DFT results

Crystal; Symmetry; Case; observed; Functional; Remark; Result
AlGaTe3; Pmm2; 2 + 2 superlattice; -; DFT (PBEsol); -; cell volume per atom 34.6 Å3/atom
Fe4InGa; P-3m1; (1,1) superlattice; -; DFT (r2SCAN); -; cell volume per atom 13.6 Å3/atom
NiAgIn4; P4/mbm; (2,2) superlattice; -; DFT (PBEsol); -; E_form -0.09 eV per atom
PtSiGe; P4/mmm; 2 + 2 superlattice; -; OFR2; -; electronic density of states near the Fermi level (within about 0.4 eV) 0.348 states/eV per atom
InBr; Fm-3m; -; InBr (Cmcm): volume = 32.67 Å³/atom (diffraction); PET-OMat-S (machine-learned potential); -; cell volume per atom 37.6 Å3/atom
α-PtO2; P-3m1; -; -; rVV10; -; cell volume per atom 11.9 Å3/atom
face-centered tetragonal In; -; -; volume = 26.02 Å³/atom (diffraction); WC; -; cell volume per atom 26.1 Å3/atom
Zr2CoNiGe2; P21/c; (2,2) superlattice; -; DFT (PBEsol); -; cell volume per atom 15.1 Å3/atom
Fe4Ti2SiGe; P4/nmm; (2,2) superlattice; -; PET-OMat-S+D3(BJ) (machine-learned potential); -; cell volume per atom 11.4 Å3/atom
MgCu2-type LaAl2; -; -; -; DFT (r2SCAN); -; cell volume per atom 22.3 Å3/atom
InBi; P21/m; (4,4) superlattice; -; SCAN+rVV10; doubtful; electronic density of states near the Fermi level (within about 0.4 eV) 0.395 states/eV per atom
Hf4IrNi2Zn; R-3m; -; -; DFT (PBEsol); -; cell volume per atom 16.4 Å3/atom
Sc4AuCuAgCd; R3m; (1,1) superlattice; -; r2SCAN+D3(BJ); -; cell volume per atom 19.1 Å3/atom
NbWC2; Pmc21; (2,2) superlattice; -; DFT (r2SCAN); -; average distance from Nb to its 6 nearest neighbors 2.266 angstrom
LaCuAuGaGe; P-4m2; (2,2) superlattice; -; DFT (PBEsol); -; cell volume per atom 19.1 Å3/atom
WPt4; I4/m; -; -; rSCAN; -; electronic density of states near the Fermi level (within about 0.4 eV) 0.781 states/eV per atom
Hg3ZnSeSTe2; P3m1; (1,1) superlattice; -; SCAN; -; "reflectance R at λ = 589 nm 30.61 %; refractive index at a wavelength of 589 nm 3.331; k (589 nm) 0.667; refractive index at a wavelength of 193 nm 1.758; k (193 nm) 2.044"
CdHgZn4Se2Te4; C222; 1 + 1 superlattice; -; PET-OMat-S (machine-learned potential); -; E_form -0.33 eV per atom
AgHfZrPd; P4mm; -; -; DFT (r2SCAN); -; cell volume per atom 19.0 Å3/atom
HfLi2AgAuHg; Pc; (2,2) superlattice; -; PET-MAD-S 1.6 (machine-learned potential); -; compression modulus 58 GPa
YIrAs; I41md; -; -; DFT (r2SCAN); -; "mass density 9.802 g/cm^3; average nearest-neighbor distance ⟨dNN⟩ 2.634 angstrom; unit cell dimension a 3.994 angstrom; length of lattice vector c 15.12 angstrom; average distance from Y to its 12 nearest neighbors 3.134 angstrom"
Mn2FeAl; P4/mmm; -; -; hybrid DFT (HSE06); -; computed electronic band gap 0.00 eV
Mo2SiGe3; Amm2; -; -; DFT (r2SCAN); -; cell volume per atom 14.6 Å3/atom
SrCaRh2O2; P-4m2; (1,1) superlattice; -; optB88-vdW; doubtful: it includes the strain energy of another functional's geometry; E_form -1.53 eV per atom
SrY2Se2S2; P2/m; 3 + 3 superlattice; -; DFT (PBEsol); -; average electron effective mass 0.42 m₀
Re2S2TeSe; Imm2; 1 + 1 superlattice; -; DFT (r2SCAN); -; cell volume per atom 20.4 Å3/atom
Cr6SnGe; P-6m2; (1,1) superlattice; -; DFT (PBEsol); -; cell volume per atom 12.8 Å3/atom
BaZnO2; R-3m; -; -; RPA@r2SCAN; -; E_form -2.15 eV per atom
Rh2AlGa; R-3m; (4,4) superlattice; -; DFT (LDA); -; electronic density of states near the Fermi level (within about 0.4 eV) 0.401 states/eV per atom
K6OSeS; P3m1; (1,1) superlattice; -; mTASK; -; computed electronic band gap 5.92 eV
IrRh2Al3; P4/mmm; -; -; DFT (LDA); doubtful: it includes the strain energy of another functional's geometry; E_form -1.07 eV per atom
Sc6SiGeS4; Pmmm; 1 + 1 superlattice; -; DFT (r2SCAN); -; E_form -1.76 eV per atom